Computed values

Task: estimate the r2SCAN+D4 result for orthorhombic CsPbBr3 in Pnma.
Answer: unit-cell edge length a 8.436 Å, cell length b 11.762 Å and c-axis length 8.049 Å
When CsPbBr3 (Pnma) is measured, a = 8.261 Å (powder XRD, on the paper's own axes).

Q: What does G0W0 from HSE06 give for Rb₂Zn₃(SeO₃)₄ in No. 14 (r²SCAN-relaxed geometry)?
A: The calculated energy band gap is 7.43 eV.

Task: estimate the RPBE result for Ga₄SnS₇ in No. 7.
Answer: E_form -0.62 eV/atom

Task: estimate the rVV10 result for TbInO₃ (terbium indate) in No. 185.
Answer: E_form -2.75 eV/atom